Calculated properties

When Ta2NbVSi4 (space group Pmmm) is calculated with rSCAN, the average DOS within approximately ±0.2 eV of the Fermi level is 0.487 states/eV per atom.
We ran r2SCAN meta-GGA on VTi3Si2Ge2 (space group Pm) and found that its average DOS within approximately ±0.2 eV of the Fermi level is 0.490 states/eV per atom.
We ran DFT-LDA on PtPdNi2 (space group R3m) and found that its average DOS within approximately ±0.2 eV of the Fermi level is 1.618 states/eV per atom, its ⟨vF⟩ is 2.684 10⁵ m/s, its spin polarization around the Fermi energy is -62.47 % and its maximum site-projected spin moment is 0.794 μ_B.
We ran DFT (PBE) on Ba2FeMoO6 (space group P4/mmm) and found that its average DOS within approximately ±0.2 eV of the Fermi level is 0.278 states/eV per atom, its spin polarization around the Fermi energy is -34.34 % and its maximum site-projected spin moment is 3.355 μ_B. Experimentally, Ba2FeMoO6 (Fm-3m) has an ordered moment of 4.1 μB (for Fe, give or take 0.1, at 10 K, by neutron diffraction, on a powder).
We ran DFT (PBE) on monoclinic Ti2Hf (space group C2/m, No. 12) and found that its average DOS within approximately ±0.2 eV of the Fermi level is 1.101 states/eV per atom.
When orthorhombic HfTiCrN3 (space group Imm2, No. 44) (-1% biaxial strain in the (001) plane) is calculated with rSCAN, the average DOS within approximately ±0.2 eV of the Fermi level is 0.297 states/eV per atom, the spin polarization around the Fermi energy is -19.53 % and the maximum site-projected spin moment is 2.644 μ_B.
We ran DFT-LDA on La3Sc (space group Imm2) (+2.4% uniaxial strain along [010]) (remark: doubtful: the average over energy may be far from the value at the Fermi level itself, and can even change the other way) and found that its average DOS within approximately ±0.2 eV of the Fermi level is 1.829 states/eV per atom.
We ran DFT (PBEsol) on tetragonal ordered Sr0.5Ca0.5MnO3 (space group P4/mmm, No. 123) (remark: not the ground state; doubtful) and found that its average DOS within approximately ±0.2 eV of the Fermi level is 0.236 states/eV per atom and its spin polarization around the Fermi energy is 96.18 %.
When orthorhombic TaScGe4 (space group F222, No. 22) (-0.8% uniaxial strain along [100]) is calculated with vdW-DF-cx, the average DOS within approximately ±0.2 eV of the Fermi level is 0.349 states/eV per atom.
We ran r2SCAN meta-GGA on trigonal silicon carbide (SiC) (space group P3m1, No. 156) and found that its average DOS within approximately ±0.2 eV of the Fermi level is 0.243 states/eV per atom.
We ran DFT-LDA on WCrSiN (space group Pmm2) (on the lattice of WMoSiN) and found that its average DOS within approximately ±0.2 eV of the Fermi level is 0.628 states/eV per atom, its ⟨vF⟩ is 2.442 10⁵ m/s, its spin polarization around the Fermi energy is -12.53 % and its maximum site-projected spin moment is 0.199 μ_B.
When Sn6PAs3 (space group R-3m) (at 1 GPa) is calculated with r2SCAN meta-GGA (remark: doubtful), the average DOS within approximately ±0.2 eV of the Fermi level is 0.266 states/eV per atom.
When γ-TiAl (space group P4/mmm) (+1.2% biaxial strain in the (100) plane) is calculated with DFT-LDA, the average DOS within approximately ±0.2 eV of the Fermi level is 0.878 states/eV per atom, the ⟨vF⟩ is 3.813 10⁵ m/s, the energy difference ΔE with respect to the unstrained lattice is 3.267 meV atom⁻¹ and the mean biaxial stress (tension positive) is 2.691 GPa.
When bcc indium is calculated with DFT-LDA, the average DOS within approximately ±0.2 eV of the Fermi level is 0.442 states/eV per atom, the ⟨vF⟩ is 15.58 10⁵ m/s, the elastic stiffness constant C11 is 45.13 GPa, the elastic stiffness constant C12 is 48.55 GPa and the elastic stiffness constant C44 is 10.53 GPa.
We ran DFT (PBEsol) on Eu3FeO (space group Pm-3m) (remark: doubtful) and found that its average DOS within approximately ±0.2 eV of the Fermi level is 2.681 states/eV per atom and its spin polarization around the Fermi energy is 9.56 %.
When orthorhombic NiPtFeMn (space group Cmmm, No. 65) (at 4.5 GPa) is calculated with DFT-LDA (remark: doubtful), the average DOS within approximately ±0.2 eV of the Fermi level is 1.322 states/eV per atom.
We ran DFT (PBE) on TiIrPd2Si4 (space group Pm) (+1% biaxial strain in the (001) plane) and found that its average DOS within approximately ±0.2 eV of the Fermi level is 0.289 states/eV per atom.
We ran revPBE+D3(BJ) on tetragonal PbInO2 (space group P4/mmm, No. 123) and found that its average DOS within approximately ±0.2 eV of the Fermi level is 0.301 states/eV per atom and its ⟨vF⟩ is 5.018 10⁵ m/s.
We ran vdW-DF-cx on rhombohedral ordered Hf0.2Zr0.4Ti0.4N (space group R3m, No. 160) (-1.5% biaxial strain in the (0001) plane) and found that its average DOS within approximately ±0.2 eV of the Fermi level is 0.354 states/eV per atom.
When monoclinic CdSnSSe (space group Pm, No. 6) (+3% biaxial strain in the (001) plane, other dimensions held) is calculated with rev-vdW-DF2, the average DOS within approximately ±0.2 eV of the Fermi level is 0.042 states/eV per atom, the energy difference ΔE with respect to the unstrained lattice is 6.332 meV atom⁻¹ and the mean biaxial stress (tension positive) is 1.283 GPa.
When Bi2CdO4 (space group I4/mmm) (at 4 GPa) is calculated with DFT (PBE), the average DOS within approximately ±0.2 eV of the Fermi level is 0.067 states/eV per atom.
When WMoO2S2 (space group P-6m2) is calculated with rSCAN, the average DOS within approximately ±0.2 eV of the Fermi level is 0.113 states/eV per atom.
When hexagonal MoTiS4 (space group P-6m2, No. 187) (-3% biaxial strain in the (0001) plane) is calculated with DFT-LDA (remark: doubtful), the average DOS within approximately ±0.2 eV of the Fermi level is 0.172 states/eV per atom.
We ran LDA (VWN) on cubic Pt3Mn (space group Pm-3m, No. 221) (on the lattice of MnNi3) and found that its average DOS within approximately ±0.2 eV of the Fermi level is 0.888 states/eV per atom, its spin polarization around the Fermi energy is 40.30 % and its maximum site-projected spin moment is 2.930 μ_B. Experimentally, unstrained Pt3Mn (phase not stated) has an ordered moment of 3.6 μB (for Mn, 77 K, atomically ordered).